Computed values

Task: estimate the HSE result for a neutral H interstitial in TlMnSbI6 (P312) (27-atom cell).
Answer: calculated largest energy gap near the Fermi level 2.315 eV, calculated occupied-unoccupied gap 2.315 eV, total magnetization of the cell 14 μB and largest single-site spin moment (m$_{max}$) 4.691 μB

Task: estimate the SCAN+rVV10 result for neutral Sc on the Sb site (site 3 of 3) in Sb3 Sc1 Se6 (P1) (30-atom supercell).
Answer: calculated largest energy gap near the Fermi level 0.665 eV and calculated occupied-unoccupied gap 0.665 eV

Task: estimate the r2SCAN0 result for neutral Cu in an interstitial position in Ba3 Cl2 O5 W1 (P2$_1$/m) (44-atom supercell).
Answer: calculated largest energy gap near the Fermi level 3.341 eV, calculated occupied-unoccupied gap 2.607 eV, total magnetization of the cell 1 μB and largest single-site spin moment (m$_{max}$) 0.422 μB

Task: estimate the TM result for In substituting for Zn in Cu2ZnSiSe2Te2 (C2) (25% In) (remark: doubtful).
Answer: calculated largest energy gap near the Fermi level 0.206 eV

Task: estimate the AM05 result for an As-on-S substitution (site 4 of 7) in Cd4 S7 Zn3 (Imm2) (sublattice concentration 1/14).
Answer: calculated largest energy gap near the Fermi level 0.988 eV and calculated occupied-unoccupied gap 0.000 eV

Q: What does r²SCAN give for neutral Li in an interstitial position in Bi2 O6 Sr1 (P6$_3$/mcm) (36-atom supercell) (remark: doubtful)?
A: The calculated largest energy gap near the Fermi level is 1.477 eV.
In experiments on undoped Bi2 O6 Sr1 (P-31m), the optical gap is 2.0 eV (diffuse reflectance).

Q: What does HSE give for an Ir-on-Pd substitution in Mg2 O4 Pd1 (Cmmm) (sublattice concentration 1/4) (remark: doubtful)?
A: The calculated largest energy gap near the Fermi level is 1.656 eV and the calculated occupied-unoccupied gap is 1.656 eV.

Q: What does PBEsol+D3(BJ) give for a neutral Ca interstitial in As1 Ca1 H1 Zn1 (R-3m) (56-atom supercell)?
A: The calculated largest energy gap near the Fermi level is 0.790 eV and the calculated occupied-unoccupied gap is 0.000 eV.

Q: What does GGA-PBEsol give for a La-on-Ba substitution in B2 Ba1 Mg1 O5 (C2) (sublattice concentration 1/6)?
A: The calculated largest energy gap near the Fermi level is 4.273 eV and the calculated occupied-unoccupied gap is 0.000 eV.

Task: estimate the GW (G0W0 from r2SCAN) result for In substituting for Ga in AgCd2GaTe4 (I-42m) (1 in 4).
Answer: calculated largest energy gap near the Fermi level 1.149 eV and calculated occupied-unoccupied gap 1.149 eV

Task: estimate the GGA-PBEsol result for a neutral Te-site vacancy (3-fold site) in Bi1 O4 Te1 (Cc) (24-atom supercell).
Answer: calculated largest energy gap near the Fermi level 0.966 eV and calculated occupied-unoccupied gap 0.136 eV

Q: What does r²SCAN give for a Mo-on-Ga substitution in chalcopyrite AgGaSe$_2$ (sublattice concentration 1/10)?
A: The calculated largest energy gap near the Fermi level is 0.401 eV and the calculated occupied-unoccupied gap is 0.000 eV.
Experiment gives undoped AgGaSe2 (I-42d) a band gap of 1.79 eV.

Task: estimate the BEEF-vdW result for an In-on-Si substitution in ZnSiO$_3$ ilmenite (sublattice concentration 1/8).
Answer: calculated largest energy gap near the Fermi level 2.946 eV and calculated occupied-unoccupied gap 0.000 eV

Task: estimate the DD-r2SCANH result for a neutral O-site vacancy (next to 2 Ge and 1 Zr) in Ge2 O8 Ti1 Zr1 (P2) (24-atom supercell).
Answer: calculated largest energy gap near the Fermi level 3.757 eV and calculated occupied-unoccupied gap 3.757 eV

Q: What does mBEEF give for a Br-on-Se substitution in Hf2 S4 Se2 Ti1 (P-3m1) (sublattice concentration 1/8)?
A: The calculated largest energy gap near the Fermi level is 0.510 eV and the calculated occupied-unoccupied gap is 0.000 eV.

Task: estimate the r2SCAN+rVV10 result for an I-on-Te substitution (next to 1 Hg and 3 Zn) in Hg1 Se1 Te3 Zn3 (P3m1) (sublattice concentration 1/12).
Answer: calculated largest energy gap near the Fermi level 0.241 eV and calculated occupied-unoccupied gap 0.000 eV

Task: estimate the r²SCAN result for F6 Fr1 Mn1 Rb1 (F-43m).
Answer: calculated largest energy gap near the Fermi level 3.623 eV and calculated occupied-unoccupied gap 3.623 eV

Q: What does HSE give for a neutral Cl-on-Co antisite in a sheet of CoCl3 (32-atom cell)?
A: The calculated largest energy gap near the Fermi level is 1.580 eV, the calculated occupied-unoccupied gap is 1.369 eV, the total magnetization of the cell is 2 μB and the largest single-site spin moment (m$_{max}$) is 0.438 μB.

Q: What does DD-PBE0 give for V substituting for Mn in Y2ZnMnO6 (C2/m) (1 in 4)?
A: The calculated largest energy gap near the Fermi level is 2.278 eV, the calculated occupied-unoccupied gap is 2.278 eV, the total magnetization of the cell is 10 μB and the largest single-site spin moment (m$_{max}$) is 2.660 μB.

Task: estimate the HSE12s result for Pb2 S2 Se1 Sn1 (Pm).
Answer: calculated largest energy gap near the Fermi level 0.380 eV and calculated occupied-unoccupied gap 0.380 eV

Q: What does HSE give for Mg2 Se1 Te1 (Cm)?
A: The calculated largest energy gap near the Fermi level is 2.975 eV and the calculated occupied-unoccupied gap is 2.975 eV.

Task: estimate the r²SCAN result for Ru substituting for Si in CdI2-type SiS2 (P-3m1) (1 in 9).
Answer: calculated largest energy gap near the Fermi level 1.126 eV and calculated occupied-unoccupied gap 0.000 eV

Q: What does HSE give for an Au-on-Cd substitution in Cd1 F7 Tl1 Zr1 (Cmcm) (sublattice concentration 1/4)?
A: The calculated largest energy gap near the Fermi level is 2.862 eV, the calculated occupied-unoccupied gap is 2.862 eV, the total magnetization of the cell is 1 μB and the largest single-site spin moment (m$_{max}$) is 0.683 μB.

Q: What does HSE give for a Zr-on-Hf substitution in Cu1 Hf1 S3 Tl1 (Cmcm) (sublattice concentration 1/6)?
A: The calculated largest energy gap near the Fermi level is 1.679 eV and the calculated occupied-unoccupied gap is 1.679 eV.